DFT results

Task: estimate the r²SCANh result for N6 Ti2 Zn3 Zr1 in Pna2_1, No. 33.
Answer: net moment 0.00 μB per atom

Q: What does perturbation theory (r²SCAN) give for Ag1 Cu5 O3 in P-3m1, No. 164 (temperature: 600, bands: hse06, carriers: holes, doping: 19)?
A: The electronic permittivity, as AMSET was given it is 8.0.

Q: What does hybrid DFT (HSE06) give for Ca1 Hf1 O3 in R3c, No. 161?
A: The calculated least direct gap is 6.43 eV, the density is 6.79 g/cm³ and the energy above competing phases is 12 meV/atom.

Task: estimate the r²SCAN+rVV10 result for the (10-13) surface of AuBi2 in P-3m1.
Answer: surface energy 0.61 J/m²

Q: What does DFT (r2SCAN) give for the (01-12) surface of Zn3Al3N5 in R3m (remark: may be polar)?
A: The surface energy is 1.86 J/m².

Task: estimate the r²SCAN+rVV10 result for Ga2 Te5 Zn4 in I4_1/amd, No. 141.
Answer: density 5.59 g/cm³, energy above competing phases 16 meV/atom and cohesive energy 2.75 eV/atom

Task: estimate the DFT (r2SCAN) result for N1 O15 W6 in P2/m, No. 10.
Answer: contrast of the reflectance between polarisations at 555 nm 16 points

Q: What does r²SCAN+rVV10 give for O3 P1 Rb1 in P2_1/c, No. 14?
A: The net moment is 0.00 μB per atom.

Q: What does hybrid DFT (HSE06) give for As1 Sb1 in Pnma, No. 62?
A: The calculated least direct gap is 0.46 eV.

Q: What does DFT (r2SCAN) give for CaScAlSi2 in Pnma?
A: The shear modulus is 64 GPa and the Young's modulus is 153 GPa.

Task: estimate the DFT (r2SCAN) result for Ga1 In1 K2 Sn4 in Cc, No. 9 (temperature: 600, carriers: holes, doping: 19).
Answer: share of polar phonons in the pure crystal's scattering of holes at 600 K 69 %, rate at which polar phonons scatter holes in the pure crystal at 600 K 17.9 per ps, holes' deformation potential 2.6 eV, electronic permittivity, as AMSET was given it 20.4, static permittivity, as AMSET was given it 22.9 and polar phonon's effective energy 9 meV

Q: What does r²SCAN+D4 give for O1 Te2 Ti2 in I4/mmm, No. 139?
A: The volume is 22.7 Å³ per atom.

Q: What does r²SCAN+U give for the (112) surface of MgNiO2 in P42/mmc?
A: The surface energy is 2.86 J/m².

Q: What does DFT (r2SCAN) give for aragonite (CaCO3)?
A: The density is 2.97 g/cm³, the energy above competing phases is -223 meV/atom and the cohesive energy is 6.08 eV/atom.
When it is measured, the density is 2.94 g/cm³ (aragonite, specific gravity). When CaCO3 (R-3c) is measured, the cohesive energy is 2849.3 kJ/mol (298.15 K, enthalpy of atomisation at 298 K).

Task: estimate the r²SCAN, with independent particles result for C15 LaIr2.
Answer: film's extinction coefficient k at 193 nm 2.28, film's refractive index n at 193 nm 1.39 and thickness for an optical density of 3 at 193 nm 48 nm

Q: What does r²SCAN+U give for B1 F5 Mn1 in C2/c, No. 15?
A: The largest atomic moment is 4.12 μB, the magnetisation is 0.00 T and the lead of parallel spins over the best other order is -11 meV per magnetic atom.

Q: What does r²SCAN+rVV10 give for Zn2AsBr in I-42d?
A: The net moment is 0.00 μB per atom.

Q: What does isotropic Eliashberg theory in r²SCAN give for C2 N2 Nb1 Ti3 in R-3m, No. 166 (spin-orbit: if heavy)?
A: The superconducting temperature by isotropic Eliashberg theory in r2SCAN, with any correction for spin-orbit coupling is 8.6 K.

Task: estimate the HSE06+D3 result for As2S3 in P21/c.
Answer: volume 21.8 Å³ per atom
When it is measured, the volume is 23.14 Å³/atom (diffraction).

Q: What does DFT (r2SCAN) give for NaLi3Cu2Sn2 in R3m?
A: The least plasma energy over polarisations is 5.80 eV, the ratio of the second-greatest to the greatest of the three principal plasma energies is 1, the share of sunlight that a flat surface absorbs is 34 %, the transmittance of daylight through a film 10 nm thick is 86 %, the plasmonic quality −ε1/ε2 at 633 nm is 2.08 and the reflectance at 633 nm is 68 %.

Q: What does DFT (r2SCAN) give for the (11-20) surface of Co1 Li2 Si3 in P6_3/mmc, No. 194 (spin-restricted)?
A: The surface energy is 1.13 J/m².

Task: estimate the DFT (r2SCAN) result for Ag1 B2 K1 La1 Na1 O6 in P2_1/c, No. 14.
Answer: density 4.32 g/cm³, energy above competing phases 32 meV/atom and cohesive energy 5.61 eV/atom

Q: What does DFT (r2SCAN) give for Hf1 In1 O6 Ta1 in P4_2nm, No. 102?
A: The volume is 12.4 Å³ per atom.

Q: What does DFT (LDA) give for the (111) surface of antiperovskite Ti3TlN?
A: The surface energy is 2.21 J/m².

Task: estimate the Boltzmann equation in PET-OMat, on a structure that the potential relaxed and DFT didn't result for AlCrF6 in R-3 (temperature: 300).
Answer: mean width of the phonons, as a share of their frequency, at 300 K by the Boltzmann equation in a learned potential 1.52 %, share of the lattice thermal conductivity that is tunnelling between modes at 300 K by the Boltzmann equation in a learned potential 3.60 %, share of the heat-carrying phonons' scattering that is by four-phonon collisions at 300 K by the Boltzmann equation in a learned potential 8.3 % and free path beyond which half of the heat is carried at 300 K by the Boltzmann equation in a learned potential 14.3 nm

Q: What does DFT (r2SCAN) give for the (010) surface of AgGeSbSe3 in P21/c?
A: The ionization potential is 4.90 eV.

Task: estimate the DFT (r2SCAN) result for Ba1 Ir2 P2 in I4/mmm, No. 139.
Answer: net moment 0.00 μB per atom

Q: What does DFT (r2SCAN) give for Mg2 Mo3 O12 Sr1 in R-3c, No. 167?
A: The calculated least direct gap is 4.59 eV.

Q: What does hybrid DFT (HSE06) give for Ag1 Cu2 P1 Se4 in I-42m, No. 121?
A: The calculated least direct gap is 1.26 eV.

Q: What does DFT (r2SCAN) give for K2ReN3 in Cmcm?
A: The energy of formation is -0.44 eV per atom.

Q: What does r²SCAN+rVV10 give for ordered TiSe0.5S1.5 in P-3m1, No. 164?
A: The bulk modulus is 40 GPa.

Task: estimate the r²SCAN+rVV10 result for the (101) surface of S1 Se5 in P2/c, No. 13.
Answer: surface energy 0.19 J/m²